{"formula": "Cr1 Pt4 V1", "sg": "#47", "case": "-3% axial strain in the [010] direction", "xc": "r²SCAN", "remark": "doubtful", "lowest Γ-point phonon frequency excluding acoustic modes (imaginary reported as negative) [cm-1]": 68.25}
{"formula": "Au3 Cu1", "sg": "#25", "xc": "MS-PBEl", "V/N [Å3/atom]": 15.9, "experiment": "Au3 Cu1 (Pm-3m): volume = 15.76 Å³/atom (diffraction)"}
{"formula": "CrPdFeNi3", "sg": "R3m", "xc": "GGA-PBEsol", "remark": "not the ground state", "density of electronic states g(E) within roughly 0.4 eV on either side of the Fermi level [states/eV per atom]": 1.478, "spin polarization near the Fermi level [%]": 19.21, "Voigt–Reuss–Hill shear modulus [GPa]": 82.19, "aggregate Young's modulus Y (VRH) [GPa]": 214.0, "ω_max(Γ) of the simulation cell [cm-1]": 416.1, "max. atomic spin moment ms [Bohr magnetons]": 2.732}
{"formula": "Ga1 K1 Si1", "sg": "#187", "xc": "GGA-PBEsol", "remark": "doubtful: two programs disagree under PBEsol", "average κL at 300 K [W/(m·K)]": 7.450, "basal-plane (⊥ c) lattice thermal conductivity at T = 300 K [W/(m·K)]": 10.10, "c-axis lattice thermal conductivity at 300 K [W/(m·K)]": 2.161, "isotopically pure lattice thermal conductivity κ_pure at 300 K, averaged over x, y and z [W/(m·K)]": 7.838}
{"formula": "MgZnO2", "sg": "R3m", "case": "+3.6% biaxial strain in the (10-10) plane", "xc": "r²SCAN0", "calculated VBM–CBM gap [eV]": 4.18, "experiment": "Mg0.5Zn0.5O (alloy): band gap = 4.5 eV (film)"}
{"formula": "Pb3 Si4", "sg": "#166", "xc": "PET-MAD-S 1.6 (machine-learned potential)", "Voigt–Reuss–Hill shear modulus [GPa]": 26.23, "aggregate Young's modulus Y (VRH) [GPa]": 67.77, "elastic stiffness constant C11 [GPa]": 92.75, "elastic stiffness constant C12 [GPa]": 37.30, "elastic stiffness constant C13 [GPa]": 32.30, "elastic stiffness constant C33 [GPa]": 98.27}
{"formula": "Au3 V1", "sg": "#123", "case": "fixed NbAu3 cell", "xc": "r²SCAN", "density of electronic states g(E) within roughly 0.2 eV on either side of the Fermi level [states/eV per atom]": 0.904, "average Fermi velocity [10⁵ m/s]": 3.660, "Drude plasma energy ħω_p averaged over directions [eV]": 5.156, "in-plane Drude plasma frequency [eV]": 5.631, "c-axis unscreened plasma energy [eV]": 4.039, "direction-averaged ρλ [10⁻¹⁶ Ω m²]": 8.916}
{"formula": "Cl6 Ge1 Na2 Pb1", "sg": "#146", "xc": "GGA-PBEsol", "Debye temperature from elastic constants [K]": 151.6}
{"formula": "Cd1 Mg2 Se5 Zn2", "sg": "#160", "xc": "GGA-PBEsol", "lowest Γ-point phonon frequency excluding acoustic modes (imaginary reported as negative) [cm-1]": 30.24}
{"formula": "CuAu2SbSe4", "sg": "I-4", "xc": "GGA-PBEsol", "isotropic aggregate VS [km s⁻¹]": 1.350, "Debye temperature from elastic constants [K]": 156.1}
{"formula": "La6As3P", "sg": "Cm", "case": "+1% uniaxial strain along [100]", "xc": "GGA-PBEsol", "calculated VBM–CBM gap [eV]": 0.00}
{"formula": "ZnLaPt2Al2", "sg": "P-3m1", "xc": "GGA-PBEsol", "V/N [Å3/atom]": 18.6}
{"formula": "Cd1 Mg1 S4 Zn2", "sg": "#38", "xc": "PET-OMAD-S (machine-learned potential)", "bulk modulus K [GPa]": 61}
{"formula": "Zr2Pt2Se7Te", "sg": "P3m1", "xc": "r²SCAN+rVV10", "remark": "doubtful: it includes the strain energy of another functional's geometry", "formation energy [eV per atom]": -0.99}
{"formula": "Cu1 In4 Ni1", "sg": "#123", "xc": "r²SCAN", "cell length a [Å]": 4.390, "c [Å]": 6.249, "mass density [g/cm^3]": 8.020, "mean nearest-neighbour distance [Å]": 2.678, "minimum first-shell distance around Cu [Å]": 2.718, "longest Cu–neighbour distance in the first coordination sphere [Å]": 2.718}
{"formula": "bismuth indate (BiInO3)", "sg": "#161", "xc": "MACE-MPA-0+D3(BJ) (machine-learned potential)", "V/N [Å3/atom]": 14.6, "experiment": "BiInO3 (Pna21): volume = 13.99 Å³/atom (diffraction)"}
{"formula": "RbK2NaI4", "sg": "P2/m", "xc": "QSGW", "calculated VBM–CBM gap [eV]": 6.66}
{"formula": "NbAu5", "sg": "P2/m", "xc": "HSE", "calculated VBM–CBM gap [eV]": 0.00}
{"formula": "Cu3Au-type Mn3Ge", "case": "+2.4% axial strain in the [001] direction", "xc": "HSE", "remark": "doubtful", "V/N [Å3/atom]": 17.0}
{"formula": "Ga2TeSe", "sg": "R-3m", "xc": "BEEF-vdW", "formation energy [eV per atom]": -0.27}
{"formula": "O3 Ru1 Ti1", "sg": "#148", "xc": "HSE", "V/N [Å3/atom]": 10.3}
{"formula": "Au2 Hf1", "sg": "#191", "case": "fixed HfCu2 cell", "xc": "GGA-PBEsol", "density of electronic states g(E) within roughly 0.2 eV on either side of the Fermi level [states/eV per atom]": 0.412, "average Fermi velocity [10⁵ m/s]": 6.594}
{"formula": "Au3 Ru1", "sg": "#221", "xc": "HSE", "V/N [Å3/atom]": 16.5}
{"formula": "RuPd2NiGe2", "sg": "P-4m2", "xc": "HISS", "lowest Γ-point phonon frequency excluding acoustic modes (imaginary reported as negative) [cm-1]": 81.35}
{"formula": "As1 Ca1 Cd1 Na1", "sg": "#216", "xc": "HSE", "formation energy [eV per atom]": -0.50}
{"formula": "Cl4 Cu1 In1", "sg": "#82", "xc": "r²SCAN", "remark": "doubtful: two programs disagree under PBEsol", "cell length a [Å]": 5.466}
{"formula": "Fe1 Mn2 Zn1", "sg": "#123", "xc": "HSE", "remark": "doubtful: the cell isn't fully relaxed", "V/N [Å3/atom]": 14.3}
{"formula": "Cd2 Se3 Zn1", "sg": "#156", "case": "-2% axial strain in the [0001] direction", "xc": "HSE", "calculated smallest direct gap [eV]": 1.648, "total energy per atom referenced to zero strain [meV atom⁻¹]": 2.471, "uniaxial stress σ (positive in tension) [GPa]": -1.445, "experiment": "unstrained Cd2 Se3 Zn1 (alloy, P63mc): band gap = 1.99 eV (295 K, photoluminescence)"}
{"formula": "Al1 As1 Bi1 Te4 Tl1", "sg": "#10", "xc": "HSE", "calculated VBM–CBM gap [eV]": 0.00}
{"formula": "Ca4MgZnP2As2", "sg": "Cm", "xc": "r²SCAN+D3(BJ)", "calculated VBM–CBM gap [eV]": 1.44}
{"formula": "L-Mg2NF", "case": "+2% (110) biaxial strain", "xc": "LDA", "calculated smallest direct gap [eV]": 2.138}
{"formula": "La1 Sb2 Sr1 Zn2", "sg": "#164", "xc": "HSE", "remark": "doubtful: it includes the strain energy of another functional's geometry", "formation energy [eV per atom]": -0.78}